| crystal | space group | theory | result | lab value |
|---|---|---|---|---|
| Mn4Ga11 | P-1 | r²SCAN | volume scaling exponent of the magnetic moment 1.22; hydrostatic bulk modulus 72.0 GPa | - |
| ScCuGe2 | Cmcm | r²SCAN | magnitude of the Cu quadrupole coupling constant 8.79 MHz; Cu NQR frequency ν_NQR (highest line) 4.55 MHz | - |
| Nd2Zn3Ge6 | Cmcm | r²SCAN | ħω_p 2.88 eV; v_F,rms 5.49 ×10⁵ m/s; figure of merit ρ_0λ 35.9 ×10⁻¹⁶ Ω m²; plasma frequency along the direction where it is lowest 1.65 eV; maximum Drude plasma frequency 3.45 eV; best-axis ρλ 26.6 ×10⁻¹⁶ Ω m² | - |
| Ir3Ge7-type Mo3Sb7 | - | r²SCAN | single-crystal elastic constant C11 176 GPa; single-crystal elastic constant C12 86.1 GPa; single-crystal elastic constant C44 65.7 GPa | C11 = 178 GPa (300 K, resonant ultrasound spectroscopy), C12 = 87 GPa (300 K, resonant ultrasound spectroscopy), C44 = 68 GPa (300 K, resonant ultrasound spectroscopy) |